{"formula": "2H-WSe2", "sg": "P63/mmc", "xc": "MACE-MPA-0+D3(BJ) (machine-learned potential)", "volume [Å³/atom]": 20.6, "measured": "volume = 20.26 Å³/atom (diffraction)"}
{"formula": "Cu₆SeS₅", "sg": "#156", "case": "P = 4.5 GPa", "xc": "PET-OMat-S (machine-learned potential)", "volume [Å³/atom]": 16.6}
{"formula": "In2YAlN4", "sg": "P3m1", "case": "+1.5% biaxial strain in the (0001) plane", "xc": "DFT-PBE", "volume [Å³/atom]": 15.5}
{"formula": "NbTaC₂", "sg": "#123", "xc": "DFT (LDA)", "volume [Å³/atom]": 10.7}
{"formula": "hcp Fe", "case": "biaxially strained by +1% in the (0001) plane", "xc": "optB88-vdW", "volume [Å³/atom]": 10.3, "measured": "unstrained Fe (Im-3m): volume = 11.73 Å³/atom (diffraction)"}
{"formula": "Ni₂GeSi", "sg": "#26", "case": "uniaxially strained by -0.5% along [010]", "xc": "PET-OMat-S (machine-learned potential)", "volume [Å³/atom]": 12.9}
{"formula": "rock-salt TiN", "sg": "Fm-3m", "case": "-1.5% biaxial strain in the (110) plane", "xc": "DFT-PBE", "volume [Å³/atom]": 9.4, "measured": "unstrained TiN (Fm-3m): volume = 9.51 Å³/atom (diffraction)"}
{"formula": "KScCuO₃", "sg": "#44", "xc": "SevenNet-0 (machine-learned potential)", "volume [Å³/atom]": 12.6}
{"formula": "LiBiHfZrO₆", "sg": "#82", "xc": "RPBE", "volume [Å³/atom]": 13.7}
{"formula": "ZrTi₃O₈", "sg": "#21", "case": "biaxially strained by +1.5% in the (010) plane", "xc": "rigid-ion Morse (force field)", "volume [Å³/atom]": 12.3}
{"formula": "Cd₅S₃Se₂", "sg": "#160", "case": "biaxially strained by -1% in the (0001) plane", "xc": "DFT (r2SCAN)", "volume [Å³/atom]": 26.4}
{"formula": "In3PSb2", "sg": "I4/mmm", "case": "+0.8% uniaxial strain along [001]", "xc": "DFT-PBE", "volume [Å³/atom]": 26.7}
{"formula": "TiWN₂", "sg": "#166", "case": "P = 1.5 GPa", "xc": "MACE-MPA-0 (machine-learned potential)", "volume [Å³/atom]": 9.8}
{"formula": "Li2HN", "sg": "R3m", "xc": "PET-MAD-S 1.6 (machine-learned potential)", "volume [Å³/atom]": 8.3}
{"formula": "Ga₂PAs", "sg": "#156", "case": "biaxially strained by -1.5% in the (0001) plane", "xc": "GFN1-xTB (tight binding)", "volume [Å³/atom]": 22.6}
{"formula": "vacancy-ordered double perovskite Rb₂SnCl₆", "case": "uniaxially strained by +3% along [110]", "xc": "DFT (r2SCAN)", "volume [Å³/atom]": 29.7, "measured": "unstrained Rb2SnCl6 (Fm-3m): volume = 28.94 Å³/atom (diffraction)"}
{"formula": "CaTe", "sg": "#194", "xc": "vdW-DF-C09", "volume [Å³/atom]": 31.4, "measured": "CaTe (Fm-3m): volume = 31.93 Å³/atom (diffraction)"}
{"formula": "TiAl₃O₆", "sg": "#146", "xc": "rev-vdW-DF2", "volume [Å³/atom]": 9.2}
{"formula": "TiNbMo₄", "sg": "#10", "case": "P = 1.5 GPa", "xc": "DFT-PBE", "volume [Å³/atom]": 16.0}
{"formula": "SrAl2ZrO6", "sg": "P4/mmm", "case": "at 6 GPa", "xc": "PET-MAD-S 1.6+D3(BJ) (machine-learned potential)", "volume [Å³/atom]": 9.7}
{"formula": "Y6ScInN8", "sg": "C2/m", "case": "+2% biaxial strain in the (001) plane", "xc": "DFT-PBEsol", "volume [Å³/atom]": 14.1}
{"formula": "TaRhCo2", "sg": "P4/mmm", "xc": "r2SCAN+rVV10", "volume [Å³/atom]": 12.5}
{"formula": "stannite Cu₂CdSnS₄", "case": "biaxially strained by +2.4% in the (001) plane", "xc": "SevenNet-l3i5 (machine-learned potential)", "volume [Å³/atom]": 22.1}
{"formula": "antifluorite Mg₂Ge", "sg": "#225", "case": "P = 1.5 GPa", "xc": "DFT (r2SCAN)", "volume [Å³/atom]": 20.8}
{"formula": "TiNbRu₄Al₂", "sg": "#123", "xc": "DFT-PBEsol", "volume [Å³/atom]": 14.0}
{"formula": "AuInCl₄", "sg": "#12", "case": "P = 1 GPa", "xc": "PET-OMat-S+D3(BJ) (machine-learned potential)", "volume [Å³/atom]": 24.5}
{"formula": "H₁₂CuSnN₂O₆", "sg": "#2", "case": "biaxially strained by -3% in the (100) plane", "xc": "r2SCAN+D3(BJ)", "volume [Å³/atom]": 7.2, "measured": "unstrained H12CuSnN2O6 (P-1): volume = 7.88 Å³/atom (diffraction)"}
{"formula": "rock-salt BaS", "sg": "#225", "xc": "MACE-MPA-0+D3(BJ) (machine-learned potential)", "volume [Å³/atom]": 32.8, "measured": "volume = 32.58 Å³/atom (diffraction)"}
{"formula": "BaI₂", "sg": "#62", "xc": "DFT-PBEsol", "volume [Å³/atom]": 40.3, "measured": "volume = 42.18 Å³/atom (diffraction)"}
{"formula": "CoAgAl2", "sg": "P4/mmm", "case": "-2.4% biaxial strain in the (001) plane", "xc": "PET-OMat-S (machine-learned potential)", "volume [Å³/atom]": 14.0}
{"formula": "Co2NiSi6", "sg": "P-3m1", "case": "-2.4% biaxial strain in the (0001) plane", "xc": "SevenNet-0 (machine-learned potential)", "volume [Å³/atom]": 12.8}
{"formula": "Ge₃Si₅", "sg": "#35", "xc": "PET-OMat-S (machine-learned potential)", "volume [Å³/atom]": 21.5}